Calculated properties

Q: What does BLYP give for InGaBAlSb4 [No. 6]?
A: The density of states within about 0.2 eV of the Fermi level is 0.060 states/eV per atom.

Task: estimate the MS1 result for tin dioxide [No. 205] (in the PbO2 lattice) (remark: doubtful: the gap is so narrow that the bands may be crossed or inverted).
Answer: theoretical band gap 0.07 eV
As measured, SnO2 (phase not stated) has a band gap of 3.5 eV (approximate value, undoped n-type).

Task: estimate the r2SCAN+D3(BJ)-ATM result for K4OBrI [No. 107] (remark: without LO-TO splitting).
Answer: top optical phonon 291 cm⁻¹

Task: estimate the DFT-PBEsol result for Pb2AlNbO6 [No. 225].
Answer: volume 12.0 Å³ per atom

Q: What does SOGGA give for TiVN [No. 156]?
A: The volume is 11.0 Å³ per atom.

Q: What does DFT-HSE06 give for In2TeSSe [No. 9]?
A: The theoretical band gap is 2.31 eV.

Q: What does HSE06+D3 give for zirconium tetrachloride [No. 121]?
A: The volume is 35.0 Å³ per atom.
As measured, ZrCl4 (P2/c) has a volume of 27.82 Å³/atom (diffraction).

Task: estimate the DFT-r2SCAN result for TaIr2Cu [No. 123].
Answer: energy of formation -0.46 eV per atom

Task: estimate the DFT-HSE06 result for Zr2Cu2GaAl [No. 187].
Answer: theoretical band gap 0.00 eV

Task: estimate the DFT-HSE06 result for CoNiGeSi [No. 26].
Answer: energy of formation -0.28 eV per atom

Q: What does DFT-PBEsol give for MoCd4 [No. 229]?
A: The lowest optical phonon at the zone centre (negative if imaginary) is 31.73 cm⁻¹.

Q: What does DD-RSH-CAM give for MgGa2Se2Te2 [No. 5] ((100) in-plane biaxial strain of +1%)?
A: The theoretical band gap is 2.58 eV.

Task: estimate the optB88-vdW result for Ta2W4Ti [No. 166] (remark: doubtful: it includes the strain energy of another functional's geometry).
Answer: energy of formation -0.05 eV per atom

Task: estimate the DFT (LDA) result for tantalum diarsenide [No. 181].
Answer: energy of formation -0.18 eV per atom

Task: estimate the r2SCAN+SOC result for Y2InSe [R-3m].
Answer: energy of formation -1.32 eV per atom

Task: estimate the rev-vdW-DF2 result for MgHgZn3S5 [R3m].
Answer: theoretical band gap 0.88 eV